Relaxed structures from a DFT study of K on As's site in As2Se3 (C2/m)

They can include metastable forms and reference structures, such as a clean host or a free molecule. Learned potentials proposed many of the starting structures, and made any amorphous part.

A periodic cell (19 As, 1 K and 30 Se atoms, charge -2), relaxed in HSE06:
50
Lattice="-0.8078 0 9.4708 6.8407 -9.333 0.0162 6.8407 9.333 0.0162" pbc="T T T"
Se 5.054 -5.58 0.287
Se 5.021 -1.861 0.33
Se 11.951 0.003 0.286
Se 5.02 1.868 0.329
Se 5.053 5.588 0.286
As 9.568 -3.804 1.211
As 9.569 3.811 1.213
As 9.697 0.003 1.331
As 2.6 -1.752 1.547
As 2.599 1.757 1.546
Se 7.037 -7.215 2.542
Se 7.037 7.22 2.542
Se 7.125 -3.586 2.672
Se 7.213 0.002 2.715
Se 7.126 3.592 2.672
Se 3.461 0.004 3.059
Se 3.389 -3.716 3.21
Se 3.391 3.721 3.209
Se 10.391 -1.866 3.264
Se 10.389 1.87 3.264
As 7.932 -5.539 3.956
As 7.931 5.545 3.957
As 8.145 -1.838 4.07
As 8.143 1.843 4.069
K 0.834 0.004 4.714
As 11.401 0.002 5.325
As 4.835 -5.579 5.377
As 4.814 -1.851 5.448
As 4.813 1.856 5.447
As 4.836 5.584 5.375
Se 9.481 -3.732 6.288
Se 9.48 3.738 6.291
Se 2.614 -1.936 6.362
Se 9.308 0.004 6.363
Se 2.614 1.942 6.363
Se 5.753 -7.459 6.665
Se 5.841 -3.678 6.697
Se 5.841 3.683 6.695
Se 5.752 7.465 6.664
Se 5.797 0.003 6.764
As 3.356 -3.653 8.204
As 10.218 -1.919 8.183
As 10.218 1.923 8.184
As 3.357 3.656 8.203
As 3.331 0.001 8.371
Se 7.919 -5.521 9.112
Se 7.918 5.525 9.113
Se 7.949 -1.826 9.215
Se 7.95 1.83 9.216
Se 0.988 0.001 9.266

A periodic cell (19 As, 1 K and 30 Se atoms), relaxed in DD-RSH-CAM:
50
Lattice="-0.8078 0 9.4708 6.8407 -9.333 0.0162 6.8407 9.333 0.0162" pbc="T T T"
Se 5.011 -5.551 0.331
Se 11.794 0.022 0.313
Se 4.99 1.896 0.346
Se 5.002 5.6 0.313
Se 4.989 -1.829 0.358
As 9.532 0.018 1.129
As 2.509 -1.818 1.25
As 2.531 1.878 1.25
As 9.571 -3.779 1.452
As 9.58 3.82 1.469
Se 6.927 7.294 2.44
Se 6.932 -7.249 2.456
Se 7.087 -3.611 2.763
Se 7.089 3.66 2.76
Se 7.16 0.033 2.904
Se 3.33 3.699 3.144
Se 3.321 -3.639 3.162
Se 10.315 -1.898 3.212
Se 4.872 0.052 3.229
Se 10.32 1.945 3.226
As 7.844 -5.643 3.92
As 7.834 5.691 3.918
As 8.174 -2.004 4.293
As 8.176 2.054 4.3
K 1.052 0.015 4.583
As 11.517 0.031 5.364
As 4.899 -5.546 5.461
As 5.136 -1.818 5.497
As 5.151 1.824 5.474
As 4.909 5.597 5.468
Se 2.876 -1.869 6.223
Se 2.893 1.909 6.188
Se 9.455 -3.765 6.292
Se 9.346 0.033 6.268
Se 9.455 3.823 6.309
Se 5.772 -7.471 6.7
Se 5.766 7.53 6.705
Se 5.907 -3.842 6.946
Se 6.027 0.006 6.905
Se 5.899 3.903 6.956
As 3.462 -3.645 8.229
As 10.127 -1.955 8.166
As 3.427 0.014 8.189
As 10.13 2.005 8.174
As 3.467 3.691 8.203
Se 1.041 0.022 8.963
Se 7.91 -5.709 9.221
Se 7.863 -1.876 9.156
Se 7.87 1.935 9.164
Se 7.917 5.75 9.226

A periodic cell (19 As, 1 K and 30 Se atoms, charge -2), relaxed in DD-RSH-CAM:
50
Lattice="-0.8078 0 9.4708 6.8407 -9.333 0.0162 6.8407 9.333 0.0162" pbc="T T T"
Se 5.053 -5.579 0.287
Se 5.014 -1.864 0.339
Se 11.948 0.003 0.275
Se 5.013 1.871 0.338
Se 5.053 5.588 0.287
As 9.561 -3.805 1.23
As 9.561 3.811 1.232
As 9.682 0.003 1.341
As 2.62 -1.752 1.534
As 2.62 1.757 1.532
Se 7.027 -7.21 2.52
Se 7.027 7.216 2.522
Se 7.131 -3.582 2.672
Se 7.222 0.002 2.712
Se 7.13 3.589 2.671
Se 3.48 0.004 3.063
Se 3.389 -3.708 3.22
Se 3.39 3.712 3.219
Se 10.398 -1.876 3.266
Se 10.396 1.88 3.266
As 7.923 -5.552 3.956
As 7.922 5.558 3.958
As 8.149 -1.84 4.089
As 8.146 1.844 4.088
K 0.848 0.004 4.721
As 11.392 0.002 5.316
As 4.831 -5.579 5.376
As 4.815 -1.858 5.441
As 4.815 1.862 5.44
As 4.832 5.585 5.374
Se 9.466 -3.739 6.286
Se 9.466 3.745 6.288
Se 2.608 -1.924 6.359
Se 9.301 0.004 6.366
Se 2.608 1.93 6.36
Se 5.741 -7.464 6.667
Se 5.847 -3.689 6.705
Se 5.848 3.695 6.702
Se 5.742 7.471 6.666
Se 5.804 0.003 6.765
As 3.366 -3.663 8.199
As 10.219 -1.919 8.18
As 10.22 1.923 8.181
As 3.367 3.665 8.198
As 3.345 0.001 8.34
Se 7.918 -5.522 9.115
Se 7.917 5.526 9.118
Se 7.941 -1.827 9.22
Se 1.006 0.001 9.249
Se 7.942 1.831 9.221

A periodic cell (20 As and 30 Se atoms), relaxed in HSE06 with forces of up to 0.11 eV/Å left:
50
Lattice="-0.8078 0 9.4708 6.8407 -9.333 0.0162 6.8407 9.333 0.0162" pbc="T T T"
Se 5.102 1.937 0.196
Se 5.063 -1.826 0.269
Se 5.003 5.624 0.301
Se 4.988 -5.617 0.408
Se 11.784 -0.006 0.431
As 2.753 -1.889 1.206
As 2.788 1.977 1.232
As 9.523 -3.787 1.304
As 9.515 -0.064 1.384
As 9.558 3.683 1.421
Se 7.215 -7.495 2.831
Se 7.102 -3.745 2.782
Se 7.012 0.019 2.791
Se 7.06 3.778 2.779
Se 7.195 7.556 2.825
Se 3.466 -3.763 3.236
Se 10.233 -1.798 3.232
Se 10.204 1.885 3.216
Se 3.505 3.792 3.201
Se 3.598 -0.029 3.431
As 8.14 -5.584 4.124
As 8.025 -1.864 4.111
As 7.975 1.898 4.103
As 8.094 5.629 4.113
As 1.308 0.032 4.217
As 4.618 1.549 5.112
As 4.801 -2.005 5.416
As 4.842 -5.632 5.502
As 11.69 0.048 5.523
As 4.934 5.688 5.506
Se 9.511 -3.641 6.276
Se 2.589 1.875 6.275
Se 2.6 -1.922 6.353
Se 9.434 0.063 6.351
Se 9.453 3.74 6.399
Se 5.756 -0.086 6.617
Se 5.802 -3.805 6.847
Se 5.814 -7.455 6.853
Se 5.759 3.879 6.881
Se 5.811 7.578 6.864
As 3.402 -0.02 8.124
As 3.586 3.777 8.071
As 3.36 -3.799 8.216
As 10.153 -1.865 8.214
As 10.131 1.845 8.269
Se 7.861 -1.9 9.202
Se 1.11 0.033 9.182
Se 7.862 1.902 9.22
Se 7.89 5.692 9.239
Se 7.845 -5.635 9.298

A periodic cell (19 As, 1 K and 30 Se atoms), relaxed in HSE06:
50
Lattice="-0.8078 0 9.4708 6.8407 -9.333 0.0162 6.8407 9.333 0.0162" pbc="T T T"
Se 5.028 -1.783 0.319
Se 11.709 0.021 0.322
Se 5.04 1.864 0.283
Se 4.973 5.588 0.328
Se 4.972 -5.546 0.366
As 9.416 0.019 0.984
As 2.419 -1.801 1.272
As 2.451 1.873 1.266
As 9.613 -3.756 1.498
As 9.622 3.781 1.531
Se 6.991 7.281 2.446
Se 7.016 -7.242 2.463
Se 7.059 -3.622 2.824
Se 7.043 3.67 2.821
Se 7.106 0.037 2.91
Se 3.355 -3.723 3.177
Se 10.26 -1.864 3.163
Se 10.257 1.911 3.168
Se 3.377 3.784 3.159
Se 4.821 0.101 3.279
As 7.921 -5.606 3.954
As 7.894 5.651 3.954
As 8.157 -1.987 4.294
As 8.139 2.034 4.29
K 1.086 0.008 4.621
As 11.602 0.036 5.418
As 4.917 -5.564 5.464
As 5.126 -1.856 5.518
As 5.16 1.78 5.46
As 4.936 5.618 5.469
Se 2.916 1.959 6.121
Se 2.871 -1.935 6.195
Se 9.409 0.04 6.247
Se 9.479 -3.736 6.278
Se 9.48 3.799 6.309
Se 5.817 -7.467 6.728
Se 5.812 7.546 6.725
Se 5.934 -3.861 6.904
Se 5.977 -0.03 6.947
Se 5.917 3.945 6.923
As 10.108 -1.963 8.149
As 3.419 -3.594 8.243
As 10.11 2.012 8.159
As 3.459 3.649 8.186
As 3.462 0.02 8.262
Se 7.845 -1.895 9.047
Se 0.981 0.033 9.107
Se 7.848 1.944 9.054
Se 7.929 -5.746 9.178
Se 7.928 5.806 9.183

A periodic cell (19 As, 1 K and 30 Se atoms), relaxed in DD-RSH-CAM with forces of up to 0.12 eV/Å left:
50
Lattice="-0.8078 0 9.4708 6.8407 -9.333 0.0162 6.8407 9.333 0.0162" pbc="T T T"
Se 5.022 -1.79 0.33
Se 11.722 0.02 0.319
Se 5.036 1.875 0.288
Se 4.987 5.593 0.328
Se 4.988 -5.552 0.368
As 9.43 0.018 1.023
As 2.424 -1.801 1.26
As 2.452 1.871 1.252
As 9.599 -3.757 1.485
As 9.608 3.79 1.516
Se 6.981 7.298 2.447
Se 7.01 -7.259 2.464
Se 7.072 -3.626 2.817
Se 7.056 3.671 2.814
Se 7.124 0.035 2.909
Se 3.352 -3.71 3.177
Se 10.277 -1.868 3.174
Se 10.272 1.918 3.179
Se 3.374 3.772 3.152
Se 4.821 0.097 3.265
As 7.915 -5.624 3.954
As 7.884 5.669 3.952
As 8.171 -1.996 4.313
As 8.153 2.041 4.311
K 1.075 0.008 4.613
As 11.579 0.036 5.403
As 5.168 1.779 5.45
As 4.91 -5.56 5.451
As 5.129 -1.853 5.508
As 4.934 5.611 5.458
Se 2.922 1.944 6.127
Se 2.873 -1.923 6.203
Se 9.471 -3.747 6.269
Se 9.383 0.039 6.25
Se 9.469 3.814 6.304
Se 5.802 -7.465 6.724
Se 5.794 7.544 6.725
Se 5.935 -3.856 6.904
Se 5.925 3.94 6.923
Se 5.979 -0.03 6.951
As 3.428 -3.611 8.243
As 10.111 -1.962 8.16
As 10.113 2.014 8.169
As 3.468 3.667 8.181
As 3.472 0.02 8.25
Se 7.842 -1.895 9.075
Se 0.968 0.031 9.079
Se 7.848 1.946 9.084
Se 7.921 -5.729 9.181
Se 7.917 5.787 9.187
